Computed values

Al₂AsSb in #160 by GGA-PBEsol => lattice constant a 4.188 Å, lattice constant c 20.58 Å, density 3.994 g/cm³, mean distance to the nearest neighbour 2.518 Å
hexagonal La₂O₃ in #164, 6 GPa by GGA-PBEsol => static dielectric constant 22.0 [lab value: La2O3 (P-3m1) at ambient pressure: static permittivity 30 (approximate)]
TiZrPb₂O₆ in #44, shear strain of +1.5% between the [010] and [001] directions by GGA-PBE => mean distance to the nearest neighbour 2.048 Å, shortest distance from Zr to its first shell of neighbours 2.007 Å, longest distance from Zr to its first shell of neighbours 2.270 Å
TiO₂ in #29, 6 GPa by r²SCAN => calculated band gap 3.13 eV [lab value: TiO2 (anatase, I41/amd) at ambient pressure: band gap 3.2 eV]
CuRhO2 in I41/amd by PET-OMat-S (machine-learned potential) => volume 10.8 Å³ per atom [lab value: CuRhO2 (R-3m): volume 11.71 Å³/atom (diffraction)]
Al₂SeS in #187 by MACE-MPA-0+D3(BJ) (machine-learned potential) => formation energy -0.77 eV per atom
Al₈NiCuMo₂ in #123 by WC => density of states within about 0.4 eV of the Fermi level 0.196 states/eV per atom
InPd₅P in #123 by GGA-PBE => formation energy -0.56 eV per atom